Task: estimate the DFT-r2SCAN result for ordered RbIn0.5Ga0.5AsH (space group P3m1) (1 + 1 superlattice).
Answer: ΔEf -0.5 eV atom⁻¹

Q: What does DFT-r2SCAN give for Cs2BiSbTe4 (space group Pm) (2 + 2 superlattice)?
A: The ΔEf is -0.7 eV atom⁻¹.

Task: estimate the vdW-DF-C09 result for SrLi2O2 (space group I4_1/amd) (remark: doubtful: it includes the strain energy of another functional's geometry).
Answer: ΔEf -2.3 eV atom⁻¹

Task: estimate the DFT-r2SCAN result for V3Cr3Sn2 (space group R32) (1 + 1 superlattice).
Answer: ΔEf 0.1 eV atom⁻¹

Task: estimate the PET-OMat-S (machine-learned potential) result for MgMnSe2 (space group P4/mmm) (1 + 1 superlattice) (remark: not the ground state).
Answer: ΔEf -0.8 eV atom⁻¹

Task: estimate the DFT (LDA) result for CrMoAs4 (space group P-6m2) (1 + 1 superlattice).
Answer: ΔEf -0.1 eV atom⁻¹

Q: What does DFT-PBEsol give for orthorhombic MnCoGe?
A: The ΔEf is -0.2 eV atom⁻¹.

Q: What does WC give for platinum diselenide (space group Pa-3) (remark: doubtful: it includes the strain energy of another functional's geometry)?
A: The ΔEf is -0.2 eV atom⁻¹.

Q: What does DFT-r2SCAN give for BaCo3Pb2 (space group P6/mmm) (remark: doubtful: it includes the strain energy of another functional's geometry)?
A: The ΔEf is 0.4 eV atom⁻¹.

Q: What does DFT-HSE06 give for Ta3Ti3WIr5 (space group Cmm2) (1 + 1 superlattice)?
A: The ΔEf is -0.7 eV atom⁻¹.

Q: What does DFT-PBEsol give for Fe3CoPdPt (space group P2/m) (2 + 2 superlattice)?
A: The ΔEf is -0.1 eV atom⁻¹.

Q: What does DFT-HSE06 give for Hf4C2TeSe (space group R3m) (1 + 1 superlattice)?
A: The ΔEf is -1.1 eV atom⁻¹.

Task: estimate the MACE-MPA-0 (machine-learned potential) result for D019 WIr3.
Answer: ΔEf -0.3 eV atom⁻¹

Task: estimate the PET-MAD-S 1.6 (machine-learned potential) result for Cd3Zn3SeSTe4 (space group P1) (2 + 2 superlattice).
Answer: ΔEf -0.6 eV atom⁻¹

Q: What does DFT-PBEsol give for ordered InSe0.5S0.5 (space group P4/mmm) (3 + 3 superlattice)?
A: The ΔEf is -0.4 eV atom⁻¹.

Q: What does DFT-r2SCAN give for ordered Hf0.5Zr0.5CuSn2 (space group P4mm)?
A: The ΔEf is -0.3 eV atom⁻¹.

Q: What does SevenNet-l3i5 (machine-learned potential) give for LuKF4 (space group P4/mmm)?
A: The ΔEf is -3.8 eV atom⁻¹.

Task: estimate the MACE-MPA-0 (machine-learned potential) result for ZnGaPO (space group Pmc2_1).
Answer: ΔEf -0.9 eV atom⁻¹

Task: estimate the DFT-r2SCAN result for EuCaMgPAs (space group Cmc2_1) (remark: doubtful: it includes the strain energy of another functional's geometry).
Answer: ΔEf -1.3 eV atom⁻¹

Task: estimate the WC result for ordered Ta0.5Nb0.5Cr2 (space group F-43m) (remark: doubtful: it includes the strain energy of another functional's geometry).
Answer: ΔEf -0.1 eV atom⁻¹

Task: estimate the DFT-r2SCAN result for magnesium sesquicarbide (space group C2/m).
Answer: ΔEf 0.0 eV atom⁻¹
When Mg2C3 (Pnnm) is measured, the formation enthalpy is 79.5 kJ/mol (298 K).

Task: estimate the DFT (LDA) result for TaAsP (space group Cm).
Answer: ΔEf -0.7 eV atom⁻¹

Q: What does LAK give for Hf2Al3 (space group Fdd2) (remark: doubtful: it includes the strain energy of another functional's geometry)?
A: The ΔEf is -0.5 eV atom⁻¹.

Task: estimate the MACE-MPA-0 (machine-learned potential) result for Sc2AgMg (space group Cmcm).
Answer: ΔEf -0.1 eV atom⁻¹

Task: estimate the RPA@r2SCAN result for ScCo3B2 (space group P6/mmm) (remark: doubtful: it includes the strain energy of another functional's geometry).
Answer: ΔEf -0.4 eV atom⁻¹

Task: estimate the DFT-r2SCAN result for Ni2BC (space group Amm2) (1 + 1 superlattice).
Answer: ΔEf 0.2 eV atom⁻¹

Task: estimate the DFT-r2SCAN result for Pb2CdSe3 (space group Immm).
Answer: ΔEf -0.7 eV atom⁻¹

Task: estimate the rev-vdW-DF2 result for Pt2Al3 (space group P-3m1) (remark: doubtful: it includes the strain energy of another functional's geometry).
Answer: ΔEf -1.0 eV atom⁻¹
Measurements on it find a formation enthalpy of -475 kJ/mol (quoted from the de Boer and Pretorius compilations).

Task: estimate the DFT-PBEsol result for silver indium selenide (space group R3m).
Answer: ΔEf -0.3 eV atom⁻¹
Experimentally, AgInSe2 (I-42d) has a formation enthalpy of -241.8 kJ/mol.

Q: What does DFT-r2SCAN give for Ca4AgAuO6 (space group C2/m) (2 + 2 superlattice)?
A: The ΔEf is -2.2 eV atom⁻¹.

Q: What does MACE-MPA-0 (machine-learned potential) give for KBiSTe (space group P21/m)?
A: The ΔEf is -0.7 eV atom⁻¹.

Task: estimate the DFT-PBEsol result for Ga2B2P3Sb (space group P3m1).
Answer: ΔEf 0.0 eV atom⁻¹